Ho2Ru2O7 pyrochlore: calculated and measured properties

### Volume
| source | value | notes |
|---|---|---|
| r2SCAN | 11.74 Å³/atom | calculated |
| expt. | 11.85 Å³/atom | diffraction |